Calculated properties

## trigonal Mo2NbS3Se3 [No. 156], +0.75% isotropic strain within the (0001) plane
TPSS results
density of states N(E) averaged over approximately E_F ± 0.2 eV: 0.288 states/eV per atom

## orthorhombic Al3B5N8 [No. 25], at 1 GPa
rev-vdW-DF2 results
m_e*: 0.77 m₀

## Zr2CrN [P63/mmc]
r2SCAN meta-GGA results
magnetic moment: 0.55 Bohr magnetons per atom

## tetragonal Re2InNaO8 [No. 82]
r2SCAN meta-GGA results
hole effective mass (harmonic mean over directions): 1.873 m₀

## trigonal ZnCdMg4O6 [No. 164], uniaxially strained by +1% along [11-20]
SevenNet-0 (machine-learned potential) results
total energy per atom referenced to zero strain: 0.608 meV atom⁻¹
σ (uniaxial, tension positive): 1.877 GPa

## monoclinic IrTi2HfSi4 [No. 6]
r2SCAN meta-GGA results
density of states N(E) averaged over approximately E_F ± 0.2 eV: 0.456 states/eV per atom

## cubic perovskite ScLaO3 [No. 221]
DFT (PBEsol) results
calculated E_g (direct): 2.731 eV
observed: ScLaO3 (Pnma): band gap 6.0 eV (onset of optical conductivity)

## tetragonal CuAuZr2Si4 [No. 115]
PET-MAD-S 1.6 (machine-learned potential) results
c44: 94.78 GPa

## GaP, sheet, on the lattice of GaAs
DFT (PBE) results
remark: doubtful: the gap is so narrow that the bands may be crossed or inverted
calculated band gap: 0.06 eV

## tetragonal VHfO4 [No. 119], -2% isotropic strain within the (001) plane
DFT (PBE) results
spin polarization near the Fermi level: 98.85 %
maximum local spin moment: 1.031 Bohr magnetons
total energy per atom referenced to zero strain: 9.045 meV atom⁻¹
mean biaxial stress (tension positive): -5.451 GPa

## trigonal Re2STe3 [No. 164]
rev-vdW-DF2 results
enthalpy of formation: 0.10 eV atom⁻¹

## MgPd3 [Pm-3m], on the lattice of MgAg3
DFT (PBE) results
nearest-neighbor distance averaged over all atoms: 2.942 Å
average distance from the Pd site to its 12 nearest neighbors: 2.942 Å

## tetragonal InSb [No. 123]
PET-MAD-S 1.6 (machine-learned potential) results
remark: without LO-TO splitting
ω_max(Γ): 123 cm^-1
observed: InSb (zinc blende, F-43m): highest zone-centre phonon 180 cm⁻¹ (Raman spectroscopy)

## tetragonal SnTi2SrO6 [No. 123]
r2SCAN meta-GGA results
density ρ: 5.499 g/cm^3
nearest-neighbor distance averaged over all atoms: 2.119 Å
lattice parameter along the a axis: 3.916 Å
c-axis length: 7.839 Å
average distance from the Sn site to its 12 nearest neighbors: 2.781 Å

## In2GaAlSb4 [Pmm2]
DFT (PBEsol) results
lattice parameter along the a axis: 4.476 Å
b lattice parameter: 8.954 Å
c-axis length: 6.321 Å
density ρ: 5.332 g/cm^3
nearest-neighbor distance averaged over all atoms: 2.707 Å
shortest center-to-vertex distance in the In coordination polyhedron: 2.800 Å

## cubic AlCoNi [No. 216], -2.25% isotropic strain within the (001) plane
PET-OMat-S (machine-learned potential) results
total energy per atom referenced to zero strain: 5.808 meV atom⁻¹
mean biaxial stress (tension positive): -2.873 GPa

## Pt4NiAl5 [P3m1]
SevenNet-l3i5 (machine-learned potential) results
enthalpy of formation: -0.74 eV atom⁻¹

## orthorhombic VS2 [No. 58]
DFT (PBE) results
density ρ: 3.645 g/cm^3
nearest-neighbor distance averaged over all atoms: 2.299 Å
lattice parameter along the a axis: 5.721 Å
b lattice parameter: 5.744 Å
c-axis length: 3.190 Å
average distance from the S site to its 3 nearest neighbors: 2.332 Å

## rhombohedral GaLiNCl [No. 160]
DFT-LDA results
remark: doubtful
hole effective mass (harmonic mean over directions): 0.911 m₀

## rhombohedral Ca3SbPO8 [No. 160]
r2SCAN+rVV10 results
calculated E_g (direct): 3.929 eV

## orthorhombic CoFe5Mn2 [No. 38]
revPBE results
density of states N(E) averaged over approximately E_F ± 0.2 eV: 1.036 states/eV per atom
spin polarization near the Fermi level: 44.41 %
maximum local spin moment: 2.243 Bohr magnetons

## hexagonal MoTiS4 [No. 187]
PBE+D3(BJ) results
c44: 11.26 GPa
Poisson's ratio (Voigt–Reuss–Hill average): 0.264

## PbMgS2 [R-3m]
DFT (PBEsol) results
c33: 116.9 GPa
c44: 45.93 GPa
Poisson's ratio (Voigt–Reuss–Hill average): 0.277
aggregate compressional wave velocity V_P: 4.508 km s⁻¹
S-wave velocity of the polycrystalline material: 2.504 km s⁻¹
Debye temperature derived from elastic moduli: 298.6 K

## trigonal InBSb2 [No. 156]
PET-OMAD-S (machine-learned potential) results
K_0: 56 GPa

## trigonal S [No. 154], at 3 GPa
PBE+D3(BJ) results
ε(0): 9.4
observed: S (Fddd) at ambient pressure: static permittivity 4 (293 K, mean value)

## orthorhombic CrAgRbO3 [No. 62]
PBE+U results
lattice parameter along the a axis: 8.468 Å
b lattice parameter: 4.060 Å
c-axis length: 11.09 Å

## trigonal InGa2NSb2 [No. 156]
AM05 results
remark: doubtful: it includes the strain energy of another functional's geometry
enthalpy of formation: 0.24 eV atom⁻¹

## cubic SnAuGd [No. 216], fixed ScAuSn cell
HSE06 hybrid DFT results
maximum local spin moment: 6.890 Bohr magnetons

## trigonal CrHfCN [No. 156], fixed HfMoCN cell
PW91 results
remark: doubtful
density of states N(E) averaged over approximately E_F ± 0.2 eV: 0.491 states/eV per atom
average band velocity magnitude at E_F: 2.781 10⁵ m/s

## trigonal In5Ag9 [No. 156]
vdW-DF-C09 results
enthalpy of formation: 0.08 eV atom⁻¹

## orthorhombic MnGeO4 [No. 65], fixed MnSnO4 cell
LDA+U results
remark: doubtful
density of states N(E) averaged over approximately E_F ± 0.2 eV: 0.063 states/eV per atom
spin polarization near the Fermi level: 42.09 %

## orthorhombic WB
rev-vdW-DF2 results
density of states N(E) averaged over approximately E_F ± 0.2 eV: 0.401 states/eV per atom
average band velocity magnitude at E_F: 6.672 10⁵ m/s